DFT results

crystal	space group	case	measured	functional	remark	result
wurtzite cadmium oxide	-	under uniaxial strain of -2% in the [11-20] direction	-	AM05	-	lowest optical phonon at the zone centre (negative if imaginary) 53.75 cm⁻¹
tetragonal Zn2OSe	P4/nmm, no. 129	-	-	TPSS	doubtful: it includes the strain energy of another functional's geometry	formation energy -0.87 eV per atom
triclinic C22H12N2O2S	P-1, no. 2	at a pressure of 1 GPa	C22H12N2O2S (P-1): a = 7.175, b = 10.612, c = 10.682 Å (173.1 K, X-ray diffraction, on the paper's own axes)	rVV10	-	lattice constant a 6.910 Å; lattice constant b 10.34 Å; lattice constant c 10.48 Å; density 1.677 g/cm³; mean distance to the nearest neighbour 1.206 Å; shortest distance from O to its first shell of neighbours 1.455 Å
monoclinic Ca5Au2	C2/c, no. 15	-	-	r²SCAN	-	shortest distance from Au to its first shell of neighbours 2.976 Å; longest distance from Au to its first shell of neighbours 3.636 Å